tantalum dioxyfluoride (space group No. 74) by r²SCAN -> electron m* (∥ a) 0.35 m_e, electron effective mass me* along the c direction 0.62 m_e, me*[010] 15 m_e
Ca3Ni3Ga (space group No. 63) by r²SCAN -> N(EF) 0.52 per eV per atom
CdBeSe2 (space group No. 122) by r2SCAN shifted to the HSE06 gap -> refractive index n (λ → ∞) 2.45, ε∞ 5.99, real refractive index (589 nm) 2.59, birefringence Δn at long wavelengths 0.083, Δn at 589 nm 0.099, Abbe number (νd) 12
beta-calcium borohydride (space group No. 84) by r²SCAN -> principal component of the electric field gradient at the calcium site 1.72 ×10²¹ V/m², asymmetry parameter of the electric field gradient at Ca 0.86, magnitude of CQ(Ca) 1.69 MHz, position of the highest-frequency peak in the calcium NQR spectrum 0.334 MHz, principal component of the electric field gradient at the boron site -0.149 ×10²¹ V/m², asymmetry parameter of the electric field gradient at B 0.17
FrWCl6 (space group No. 15) by HSE -> calculated E_gap 1.30 eV
Y4AuTe2S (space group No. 10) by r2SCAN+rVV10 -> principal component of the electric field gradient at the sulfur site -1.02 ×10²¹ V/m², asymmetry parameter of the electric field gradient at S 0.33, magnitude of CQ(S) 1.71 MHz, position of the highest-frequency peak in the sulfur NQR spectrum 0.872 MHz
C32H28N2S4 (space group P-1) by r2SCAN+rVV10 -> formation energy relative to the convex hull 180 meV per atom, cohesive energy Ec 5.04 eV/atom, crystallographic density Dx 1.42 g/cm³
Y2Ni4AgGe3 (space group No. 115) by r²SCAN -> 11 component of the elastic stiffness tensor in Voigt notation 188 GPa, 12 component of the elastic stiffness tensor in Voigt notation 77.5 GPa, 13 component of the elastic stiffness tensor in Voigt notation 121 GPa, 33 component of the elastic stiffness tensor in Voigt notation 165 GPa, 44 component of the elastic stiffness tensor in Voigt notation 42.9 GPa, 66 component of the elastic stiffness tensor in Voigt notation 29.6 GPa
Li2TaNbS4 (space group No. 187) by r²SCAN -> spin-orbit-corrected cohesive energy E_coh 5.07 eV/atom
La2Cu3Al5 (space group No. 72) by r²SCAN -> average net Bader charge per La atom 1.43 e, average net Bader charge per Cu atom -1.79 e, average net Bader charge per Al atom 0.50 e
PdGeAs4 (space group No. 14) by HSE -> calculated E_gap 0.00 eV
Sr2ZnAl3 (space group No. 8) by r²SCAN -> formation energy from the elements -0.29 eV/atom
ScPd2Ga (space group No. 225) by r²SCAN -> V/N 15.9 Å³/atom [measured: volume = 15.97 Å³/atom (diffraction)]
KTl2WCl8 (space group No. 10) by r2SCAN+U+rVV10 -> formation energy relative to the convex hull 99 meV per atom, crystallographic density Dx 4.22 g/cm³
Ba3Ga2Sn7 (space group P2/m) by r²SCAN -> density of states at the Fermi energy including spin-orbit interaction 0.45 per eV per atom
Ag12InAl3 (space group No. 123) by r²SCAN -> interband part of Im ε(ω) at a photon energy of 0.5 eV 29, interband part of Im ε(ω) at a photon energy of 0.75 eV 28, interband part of Im ε(ω) at a photon energy of 1 eV 8.5, interband part of Im ε(ω) at a photon energy of 1.25 eV 6.2, interband part of Im ε(ω) at a photon energy of 1.5 eV 9.1, interband part of Im ε(ω) at a photon energy of 2 eV 10
Pd3CuAg (space group No. 2) by r²SCAN -> V/N 14.8 Å³/atom
Sr2GaGe6 (space group No. 12) by r²SCAN -> magnitude of CQ(Ga) 20.5 MHz, position of the highest-frequency peak in the gallium NQR spectrum 10.2 MHz
AgAu5Ge (space group No. 123) by r²SCAN -> Bader volume averaged over Ag sites 15.6 Å³, Bader volume averaged over Au sites 19.8 Å³, Bader volume averaged over Ge sites 13.1 Å³
Na3ErSb2Te6 (space group No. 12) by r2SCAN+rVV10 shifted to the HSE06 gap -> n(589 nm, E ⊥ ab) 3.81, refractive index along the b axis at 589 nm 6.88, refractive index na at 589 nm 7.08
TbHo2TmN4 (space group P2/m) by r²SCAN -> minimum Ho–N interatomic distance 2.42 Å, minimum Tm–N interatomic distance 2.42 Å, minimum Tb–N interatomic distance 2.44 Å
A15 trimolybdenum silicide by r²SCAN -> wavelength of the reflectance dip 740 nm, dip reflectance 56 %
Ag2FeSnSe4 (space group Pmn21) by r2SCAN+rVV10 shifted to the HSE06 gap -> refractive index n (λ → ∞) 3.04, ε∞ 9.24, real refractive index (589 nm) 3.02, birefringence Δn at long wavelengths 0.148, Δn at 589 nm 0.628, energy at which direct absorption first reaches 1 per micrometre 1.02 eV
CmTiO3Cl (space group C2/m) by r²SCAN -> total magnetic moment 0.00 μB per formula unit